DFT results

When CoPtAl2 (space group P4/mmm) is calculated with SevenNet-0 (machine-learned potential), the lowest zone-centre optic mode frequency (negative when imaginary) is 45.68 cm⁻¹.
We ran EAM (force field) on Fe2CoAu (space group Pmmm) and found that its bulk modulus is 147 GPa.
When the (110) surface of zinc-blende AlAs (space group F-43m) (10.1 Å film) is calculated with PBE, the ionization potential (IP) is 5.31 eV. Experimentally, AlAs (F-43m) has an ionisation energy of 6 eV.
When LiH (space group Fm-3m) is calculated with PBE, the cell volume per atom is 8.1 A^3/atom. When it is measured, the volume is 8.45 Å³/atom (diffraction).
When a two-dimensional structure of BAs (space group P63/mmc) (layer count 2) is calculated with rev-vdW-DF2, the average distance from each atom to its closest neighbor is 1.958 Å, the height difference Δz between the highest and lowest atoms is 3.712 Å and the average interlayer spacing is 3.699 Å.
We ran PBE on a neutral Hf vacancy in HfZrO4 (space group Cmmm) (24-atom cell) and found that its maximum site-projected spin moment is 0.560 μ_B.
We ran PBEsol on polar orthorhombic ZrO2 and found that its cell volume per atom is 11.2 A^3/atom. In experiments on it, the volume is 11.28 Å³/atom (diffraction).
When a neutral Te-on-Pb antisite in rock-salt PbTe (space group Fm-3m) (32-atom cell) is calculated with r2SCAN, the average outward displacement of the defect's nearest neighbors is 0.012 Å and the max. displacement of host atoms is 0.015 Å.